Computed values

Crystal; Symmetry; System; Functional; Remark; Result; experiment
LaYPt4Ga4; P4mm; at 4 GPa; PBE; doubtful; density of states at the Fermi level 0.590 states/eV per atom; -
PdPtGe2; P4mm, no. 99; started as Pmm2; r2SCAN; -; "density of states at the Fermi level 0.150 states/eV per atom; energy relative to the P4mm structure 0.00 meV/atom"; -
Cu3CoNi2P3; Amm2, no. 38; -1.5% biaxial strain in the (010) plane, other dimensions held; PBE+rVV10L; -; density of states at the Fermi level 0.508 states/eV per atom; -
NaCl-type scandium monoarsenide; -; -; PBEsol; -; "density of states at the Fermi level 0.131 states/eV per atom; shear modulus (Hill average) 58.33 GPa; Young's modulus (Hill average) 144.8 GPa; elastic constant C11 215.2 GPa; elastic constant C12 32.06 GPa; elastic constant C44 42.79 GPa"; -
Ta2NbC3; P-3m1, no. 164; -; r2SCAN; -; density of states at the Fermi level 0.275 states/eV per atom; -
CdIn; P-6m2, no. 187; -; LAK; -; "density of states at the Fermi level 0.424 states/eV per atom; mean Fermi velocity 13.63 10⁵ m/s"; -
chromium dibromide (CrBr2); P-3m1, no. 164; -; PBE+D3(BJ); -; "density of states at the Fermi level 1.456 states/eV per atom; mean Fermi velocity 1.418 10⁵ m/s; spin polarisation near the Fermi level 100 %; largest spin moment on one atom 3.664 μB; energy relative to the P42/mnm structure 20.13 meV/atom"; -
HgAu2N; P4/mmm, no. 123; -; PBEsol; -; "density of states at the Fermi level 0.214 states/eV per atom; mean Fermi velocity 5.897 10⁵ m/s"; -
vanadium mononitride (VN); P6_3mc, no. 186; +1.5% biaxial strain in the (0001) plane; optB88-vdW; -; "density of states at the Fermi level 0.555 states/eV per atom; mean Fermi velocity 2.248 10⁵ m/s; energy relative to the unstrained cell 3.858 meV/atom; mean in-plane stress, positive in tension 3.929 GPa"; -
CoNi2Si6; Immm, no. 71; -; PBE; -; density of states at the Fermi level 0.144 states/eV per atom; -
CSi3; R3m, no. 160; -; PBE; -; "density of states at the Fermi level 0.171 states/eV per atom; mean Fermi velocity 6.773 10⁵ m/s"; -
ReSSe; P-3m1, no. 164; -; LDA; -; density of states at the Fermi level 0.614 states/eV per atom; -
cobalt ditelluride (CoTe2); P-3m1, no. 164; -; LDA (VWN); -; "density of states at the Fermi level 0.517 states/eV per atom; mean Fermi velocity 5.663 10⁵ m/s"; -
ordered Ta0.5Nb0.5N; P-6m2, no. 187; at 6 GPa; LDA; -; "density of states at the Fermi level 0.183 states/eV per atom; mean Fermi velocity 4.780 10⁵ m/s"; -
Zr2NbC3; P-3m1, no. 164; -; PBE; -; density of states at the Fermi level 0.285 states/eV per atom; -
Mn2FeCo; P4/mmm, no. 123; +2% uniaxial strain along [001], other dimensions held; PBEsol; doubtful; density of states at the Fermi level 0.874 states/eV per atom; -
Ta3Pt3Ge2Si; P-6; on the lattice of Ta3Co3Ge2Si; r2SCAN; -; density of states at the Fermi level 0.609 states/eV per atom; -
ZrWC2; P4/mmm, no. 123; on the lattice of ZrTaC2; PBE; -; "density of states at the Fermi level 0.389 states/eV per atom; mean Fermi velocity 7.001 10⁵ m/s"; -
Zr2CN; P4/mmm, no. 123; +1.5% uniaxial strain along [100]; vdW-DF-cx; -; "density of states at the Fermi level 0.245 states/eV per atom; mean Fermi velocity 7.936 10⁵ m/s; energy relative to the unstrained cell 3.618 meV/atom; uniaxial stress, positive in tension 6.094 GPa"; -
WReS2Se2; P-6m2, no. 187; at 6 GPa; SCAN; doubtful; density of states at the Fermi level 0.306 states/eV per atom; -
metallic rhodium (Rh); Fm-3m, no. 225; -; PBE; -; "density of states at the Fermi level 1.323 states/eV per atom; mean Fermi velocity 6.004 10⁵ m/s; shear modulus (Hill average) 153.5 GPa; Young's modulus (Hill average) 384.1 GPa; elastic constant C11 411.4 GPa; elastic constant C12 180.4 GPa"; shear modulus 150 GPa (fcc, 293 K), Young's modulus 372 GPa (fcc), C11 413 GPa (fcc, 300 K), C12 193.5 GPa (single crystal, 300 K)
BiAuNAs; R3m, no. 160; at 3 GPa; LDA; -; "density of states at the Fermi level 0.691 states/eV per atom; mean Fermi velocity 3.719 10⁵ m/s"; -
Mn2PBr; P3m1; -; rVV10; -; "density of states at the Fermi level 0.499 states/eV per atom; mean Fermi velocity 1.855 10⁵ m/s; spin polarisation near the Fermi level -35.27 %; largest spin moment on one atom 3.381 μB"; -
InGaNAs; R3m, no. 160; -; r2SCAN; -; density of states at the Fermi level 0.081 states/eV per atom; -
ordered Si0.5Ge0.5; P6_3/mmc, no. 194; at 4 GPa; GFN1-xTB (tight binding); -; "density of states at the Fermi level 0.468 states/eV per atom; mean Fermi velocity 6.263 10⁵ m/s; enthalpy relative to the zinc blende structure 258.4 meV/atom"; -
TiWAl; P-6m2, no. 187; -; PBE; -; "density of states at the Fermi level 0.448 states/eV per atom; mean Fermi velocity 5.054 10⁵ m/s"; -
GeBiGaSe4; I-4m2; at 1 GPa; PBE; -; density of states at the Fermi level 0.291 states/eV per atom; -
V3Cu3Sn2; P-6m2, no. 187; -; PBE; -; density of states at the Fermi level 0.791 states/eV per atom; -
ordered NiGe0.25Si0.75; Pm, no. 6; at 16 GPa; PBE; -; density of states at the Fermi level 0.245 states/eV per atom; -
ordered Hg3P0.5As1.5; R-3m, no. 166; on the lattice of Cd6PAs3; r2SCAN; -; density of states at the Fermi level 0.420 states/eV per atom; -
Pb2TiVS6; Pmm2, no. 25; -; PBE; -; "density of states at the Fermi level 0.229 states/eV per atom; spin polarisation near the Fermi level 92.55 %; largest spin moment on one atom 0.951 μB"; -
delta-tungsten monocarbide; -; -; r2SCAN; -; density of states at the Fermi level 0.147 states/eV per atom; -